Computed values

orthorhombic HfPtSi2 (Pmn2_1) by PBEsol -> crystallographic density D_x 11.73 g/cm^3, mean nearest-neighbour distance 2.573 Å, lattice parameter along the a axis 4.080 Å, lattice parameter b 5.692 Å, c-axis length 5.240 Å, average distance from the Hf site to its 10 nearest neighbors 2.845 Å
cubic Te (Pm-3m), under 1 GPa by SevenNet-0 (machine-learned potential) -> volume 32.1 Å3/atom [observed: Te (P3121) at ambient pressure: volume 33.99 Å³/atom (diffraction)]